- Ti2SiPTe2 (space group P-4m2): rVV10 (remark: without LO-TO splitting) highest Γ-point phonon frequency 370 cm-1
- In5BNAs5 (space group Cm): PET-OMat-S (machine-learned potential) (remark: without LO-TO splitting) highest Γ-point phonon frequency 944 cm-1
- IrSF (space group P3m1): LDA (remark: doubtful: it relaxed to a cell whose proportions differ from the given one's by over 8%; without LO-TO splitting) highest Γ-point phonon frequency 479 cm-1
- NiCu6 (space group C2/m): MACE-MPA-0 (machine-learned potential) (remark: without LO-TO splitting) highest Γ-point phonon frequency 238 cm-1
- fluorite ZrO2: PBEsol (remark: without LO-TO splitting) highest Γ-point phonon frequency 566 cm-1 [expt.: ZrO2 (monoclinic, P21/c): highest zone-centre phonon 757 cm⁻¹ (highest Raman-active mode, Raman spectroscopy)]
- thiourea (CH4N2S) (space group Pnma), at 4.5 GPa: LDA (remark: without LO-TO splitting) highest Γ-point phonon frequency 3290 cm-1 [expt.: CH4N2S (Pnma) at ambient pressure: highest zone-centre phonon 3377 cm⁻¹ (powder, FTIR transmission)]
- Pd6Te (space group R-3m): PET-OMat-S (machine-learned potential) (remark: without LO-TO splitting) highest Γ-point phonon frequency 194 cm-1
- SrOsF6 (space group R-3): SevenNet-l3i5 (machine-learned potential) (remark: without LO-TO splitting) highest Γ-point phonon frequency 627 cm-1
- MoNi4Cu (space group I422): PET-OMat-S (machine-learned potential) (remark: without LO-TO splitting) highest Γ-point phonon frequency 332 cm-1
- C4H7BrINS2 (space group Cc), at 12 GPa: rVV10 (remark: without LO-TO splitting) highest Γ-point phonon frequency 3169 cm-1
- Ti4CoCu8Al3 (space group P4/mmm): PBEsol (remark: without LO-TO splitting) highest Γ-point phonon frequency 285 cm-1
- double perovskite Ba2MgUO6, +3% biaxial strain in the (111) plane: PBEsol (remark: without LO-TO splitting) highest Γ-point phonon frequency 718 cm-1 [expt.: unstrained Ba2MgUO6 (Fm-3m): highest zone-centre phonon 753 cm⁻¹ (powder, Raman)]
- Hf2FeIn (space group P4/mmm): PET-OMat-S (machine-learned potential) (remark: without LO-TO splitting) highest Γ-point phonon frequency 183 cm-1
- Ta3SiC (space group Cmcm): MACE-MPA-0 (machine-learned potential) (remark: without LO-TO splitting) highest Γ-point phonon frequency 658 cm-1
- Ca2SbTaO6 (space group R-3), at 6 GPa: r2SCAN (remark: without LO-TO splitting) highest Γ-point phonon frequency 774 cm-1
- La2Pd2AlInGa4 (space group Pmm2): PBEsol (remark: without LO-TO splitting) highest Γ-point phonon frequency 303 cm-1
- YMgAsO (space group P4/nmm): MACE-MPA-0 (machine-learned potential) (remark: without LO-TO splitting) highest Γ-point phonon frequency 421 cm-1
- NaAlSe2 (space group P-3m1): PBEsol (remark: without LO-TO splitting) highest Γ-point phonon frequency 383 cm-1
- TaCoPd6 (space group P-6m2): PET-OMat-S (machine-learned potential) (remark: without LO-TO splitting) highest Γ-point phonon frequency 229 cm-1
- CuHfF6 (space group R-3): PET-OMat-S (machine-learned potential) (remark: without LO-TO splitting) highest Γ-point phonon frequency 618 cm-1
- gamma-ZrH, +0.8% biaxial strain in the (001) plane: r2SCAN (remark: without LO-TO splitting) highest Γ-point phonon frequency 1311 cm-1
- K2CaPbI6 (space group Fm-3m): PBEsol (remark: without LO-TO splitting) highest Γ-point phonon frequency 181 cm-1
- BaRu2BiP (space group I4mm): HSE06 (remark: without LO-TO splitting) highest Γ-point phonon frequency 371 cm-1
- Ga2Sc4N3P3 (space group P3m1): PBEsol (remark: without LO-TO splitting) highest Γ-point phonon frequency 641 cm-1
- Sc3CuO (space group P4/mbm): MACE-MPA-0 (machine-learned potential) (remark: without LO-TO splitting) highest Γ-point phonon frequency 379 cm-1
- InGa3BAs5 (space group R3m): PET-MAD-S 1.6 (machine-learned potential) (remark: without LO-TO splitting) highest Γ-point phonon frequency 622 cm-1
- Mn8Cr (space group I4/mmm): PET-OMat-S (machine-learned potential) (remark: without LO-TO splitting) highest Γ-point phonon frequency 257 cm-1
- NbMo6 (space group R-3m): MACE-MPA-0 (machine-learned potential) (remark: without LO-TO splitting) highest Γ-point phonon frequency 245 cm-1
- Pt3Ni3Cd2 (space group Pmmm): SevenNet-0 (machine-learned potential) (remark: without LO-TO splitting) highest Γ-point phonon frequency 206 cm-1
- Cu2CdSiS3Se (space group Cm): MACE-MPA-0 (machine-learned potential) (remark: without LO-TO splitting) highest Γ-point phonon frequency 449 cm-1
- PuSe (space group Pm-3m): LDA (remark: without LO-TO splitting) highest Γ-point phonon frequency 137 cm-1
- Zr3InN2 (space group P63/mmc): PET-OMAD-S (machine-learned potential) (remark: without LO-TO splitting) highest Γ-point phonon frequency 518 cm-1